Crystal  Space group  System  Functional  Result  observed
monoclinic Zr₅S₂ (100)  C2/c  -  r2SCAN  surface energy 1.51 J/m²  -
Mg4TeSe3  R3m  (11-20) surface  r²SCAN+rVV10  ionization energy 5.91 eV  -
orthorhombic TlRb₅Se₄  Pmmn  -  r²SCAN+rVV10  calculated band gap 1.65 eV  -
tetragonal Ni₇Fe₅  P4/mmm  -  r2SCAN  volume 11.1 Å³ per atom  -
hexagonal Rh₃Tc  P6₃/mmc  -  r2SCAN  calculated band gap 0.00 eV  -
tetragonal Ga₆Ti  I4/mmm  -  r2SCAN  magnetic moment 0.00 μB per atom  -
hexagonal InPd₂Sr (10-12)  P6₃/mmc  -  r2SCAN  surface energy 0.90 J/m²  -
cubic AuNi₄Sc  F-43m  -  r²SCAN+DMFT at 600 K with a fixed double counting, paramagnetic  paramagnet's gap by DMFT 0.0 eV; mass enhancement by DMFT 1.48; electronic heat capacity coefficient γ by DMFT, per formula unit 15.2 mJ/(mol K²); largest instantaneous local moment along one axis by DMFT 0.98 μB; paramagnet's largest lasting local moment along one axis by DMFT 0.12 μB  -
YAu3Ga2  C2/m  (20-1) surface  r2SCAN  work function 4.42 eV  -
Heusler alloy TiRu₂Ge  -  -  r2SCAN  shear modulus 133 GPa; Young's modulus 339 GPa  -
triclinic VAgP₂S₆  P1  -  r²SCAN+rVV10  volume 20.3 Å³ per atom  VAgP2S6 (P2/c): volume = 20.47 Å³/atom (diffraction)
trigonal KSbTeO₆  P-31c  -  r2SCAN  volume 15.8 Å³ per atom  -
rhombohedral Zr₆MgO₁₂  R-3  -  r2SCAN  largest atomic moment 0.12 μB; magnetisation 0.10 T; size of the spin polarisation at Fermi level 59 %; lead of parallel spins over the best other order 7 meV per magnetic atom  -
CuCr2O4  I41/amd  transition: Curie  HSE06 fit to orders  Curie-Weiss temperature by the fit to orders in HSE06 -294 K  CuCr2O4 (spinel): Curie-Weiss temperature = -600 K
KUO3  Pm-3m  -  r2SCAN  largest atomic moment 0.92 μB; magnetisation 0.00 T; lead of parallel spins over the best other order -15 meV per magnetic atom  ordered moment = 0.2 μB (for U, roughly, at a low temperature, by neutron diffraction, on a powder)
MnNiDy₂O₆ double perovskite  -  transition: Curie  HSE06 fit to orders, Monte Carlo  Curie temperature by the fit to orders in HSE06 107 K  -
monoclinic NbTaO₄  C2/m  -  r2SCAN  bulk modulus 219 GPa  -
orthorhombic Ni₄GdSi  Cmmm  -  r2SCAN  shear modulus 75 GPa; Young's modulus 196 GPa  -
monoclinic Sn₂Te₅  C2/m  -  rev-vdW-DF2  magnetic moment 0.00 μB per atom  -
Ca2BiO2(AsO4)  Cmc21  (130) surface  r2SCAN  ionization energy 5.19 eV  -
LiNb2O5  Cmcm  -  r2SCAN  density 4.52 g/cm³; energy above competing phases 49 meV/atom; cohesive energy 6.31 eV/atom; states at Fermi level 0.14 per eV per atom  -
rock-salt TaC (100)  -  -  r2SCAN  work function 3.59 eV  TaC (Fm-3m): work function = 3.7 eV (in vacuum, approximate)
K7TaAs4  Pmn21  -  r2SCAN  volume 32.5 Å³ per atom  volume = 32.23 Å³/atom (diffraction)
cubic antiperovskite Ca₃PN  -  -  HSE06  calculated band gap 1.63 eV  -